DFT (r2SCAN) gives neptunium hydride (NpH$_{3}$) (P-3m1) (under biaxial strain of +3.6% in the (0001) plane) a theoretical bandgap energy of 0.00 eV.
hybrid DFT (HSE06) gives lutetium tantalum oxide (LuTaO$_{4}$) (I4$_{1}$/amd) a mass density of 8.152 g cm⁻³, a ⟨d$_{NN}$⟩ of 1.908 Å, a cell parameter a of 7.180 Å, a c lattice constant of 6.637 Å and a ⟨d$_{NN}$⟩ (Ta site, 4-fold coordination) of 1.842 Å. When LuTaO4 (phase not stated) is measured, the density is 9.75 g/cm³.
DFT-LDA gives NbSn$_{2}$S$_{5}$Se (P3m1) (-2.25% [11-20] uniaxial strain) an electronic density of states near the Fermi level (within about 0.2 eV) of 0.272 states/eV per atom.
HSE06+D3 gives C5N4 (R3c) a theoretical bandgap energy of 7.66 eV.
DFT (PBEsol) predicts that Pd5AuCd2 (I4/mmm) has a theoretical bandgap energy of 0.00 eV.
PET-OMAD-S (machine-learned potential) gives intermetallic Ir$_{5}$InAl$_{4}$ (P4/mmm) an atomic volume of 14.0 Å³/atom.
PET-MAD-S 1.6 (machine-learned potential) predicts that scandium indium sulfide (ScInS$_{2}$) (R-3m) (remark: without LO-TO splitting) has a highest-frequency Γ mode without LO–TO splitting of 306 cm-1.
vdW-DF gives zinc silicide (Zn$_{8}$Si) (I4/mmm) (remark: doubtful: it includes the strain energy of another functional's geometry) an enthalpy of formation of 0.12 eV per atom.
DFT (r2SCAN) predicts that ilmenite CdTiO$_{3}$ (R-3) (at 8 GPa) has a volumetric change of -4.259 %.
DFT (PBEsol) gives scandium indium gallium nitride (Sc$_{4}$In$_{2}$GaN$_{7}$) (I4mm) (+0.8% [001] uniaxial strain) (remark: doubtful: the gap is so narrow that the bands may be crossed or inverted) a theoretical bandgap energy of 0.11 eV.
HSEsol gives CsHgN$_{3}$O$_{6}$ (R3) (-4.5% biaxial strain parallel to (0001), zero out-of-plane strain) a theoretical bandgap energy of 2.85 eV.
DFT (r2SCAN) predicts that intermetallic Co$_{2}$Pb$_{5}$ (R-3m) (same cell size and shape as Pt$_{2}$Pb$_{5}$) has an electronic density of states near the Fermi level (within about 0.2 eV) of 0.760 states/eV per atom, an elastic stiffness c11 of 54.18 GPa, an elastic stiffness c12 of 22.49 GPa, an elastic stiffness c13 of 31.37 GPa, an elastic stiffness c33 of 23.54 GPa and an elastic stiffness c44 of 25.16 GPa.
hybrid DFT (HSE06) predicts that K$_{2}$FeSe$_{2}$O$_{6}$ (R-3m) has a total magnetic moment per atom of 0.36 Bohr magnetons per atom.
revTPSS predicts that FePdP (P4/nmm) has a total magnetic moment per atom of 0.27 Bohr magnetons per atom.
optB88-vdW gives intermetallic La$_{2}$Au$_{6}$Zn (P-3m1) an enthalpy of formation of -0.61 eV per atom.
PBE0 gives Cd$_{5}$MgSSe$_{5}$ (P3m1) a theoretical bandgap energy of 2.41 eV.
r²SCAN+SOC predicts that intermetallic Sr$_{4}$Au$_{6}$AlGa (Fmm2) has an electronic density of states near the Fermi level (within about 0.4 eV) of 0.505 states/eV per atom.
DFT (r2SCAN) gives scandium uranium cobalt germanide (Sc$_{3}$UCo$_{6}$Ge$_{2}$) (P3m1) (under biaxial strain of +1% in the (0001) plane) a lattice strain perpendicular to the (0001) planes of -0.760 %.
DFT (PBEsol) gives Cd$_{2}$Hg$_{2}$Te$_{3}$S (P1) (-3% [001] uniaxial strain) (remark: doubtful: it relaxed to a cell whose proportions differ from the given one's by over 8%) a theoretical bandgap energy of 0.00 eV.
rev-vdW-DF2 predicts that tin sulfide (SnS$_{2}$) (P2$_{1}$/c) (-3% biaxial strain parallel to (100), zero out-of-plane strain) has a strain energy of 6.757 meV per atom and an avg. in-plane stress (+ = tension) of -1.215 GPa.
DFT (PBEsol) predicts that lutetium niobium vanadium oxide (Lu$_{2}$NbVO$_{8}$) (C2) (at 1.5 GPa) has a median optical excitation energy of 7.015 eV.
DFT (r2SCAN) predicts that bismuth niobium oxide (BiNbO$_{4}$) (Cmc2$_{1}$) (-1% [100] uniaxial strain) has an atomic volume of 13.9 Å³/atom. As measured, unstrained BiNbO4 (P-1) has a volume of 13.55 Å³/atom (diffraction).
DFT (PBEsol) predicts that GaAl$_{5}$As$_{4}$Sb$_{2}$ (P3m1) (shear strain of +5.4% between the [0001] and [1-100] directions) has a theoretical bandgap energy of 0.00 eV.
HISS gives GeSe (P6$_{3}$/mmc) (under biaxial strain of -2.4% in the (10-10) plane) an atomic volume of 21.9 Å³/atom. In experiments on unstrained GeSe (Pnma), the volume is 22.57 Å³/atom (diffraction).
hybrid DFT (HSE06) predicts that Be2Si2P3As (Fmm2) (P1 order with 67% unlike pairs) has a ΔE vs. C2 order of 7.151 meV per atom.
DFT (r2SCAN) predicts that intermetallic ZrVW (Imma) has an atomic volume of 17.5 Å³/atom.
DFT (r2SCAN) predicts that scandium tantalum sulfide (Sc$_{5}$Ta$_{4}$S) (I4/mmm) has an atomic volume of 21.0 Å³/atom.
DFT (PBEsol) gives D019 Ni$_{3}$Sn (+1% [0001] uniaxial strain) an electronic density of states near the Fermi level (within about 0.2 eV) of 0.601 states/eV per atom, a strain energy of 1.004 meV per atom and a uniaxial stress (+ tensile, − compressive) of 2.576 GPa.
vdW-DF-cx predicts that C10H24N2NiO6 (C2) (at 4 GPa) has a maximum atom-resolved spin moment of 1.558 μB.
DFT (r2SCAN) predicts that cadmium nitride (Cd$_{3}$N$_{2}$) (C2/m) has an atomic volume of 15.3 Å³/atom.
DFT (PBEsol) predicts that Ga$_{4}$S$_{4}$SeTe (C2/m) (at 12 GPa) has an electronic density of states near the Fermi level (within about 0.2 eV) of 0.381 states/eV per atom.
DFT (PBEsol) gives AcOH (R-3m) a cell parameter a of 4.162 Å, a c lattice constant of 20.61 Å, a mass density of 7.865 g cm⁻³ and a ⟨d$_{NN}$⟩ of 2.537 Å.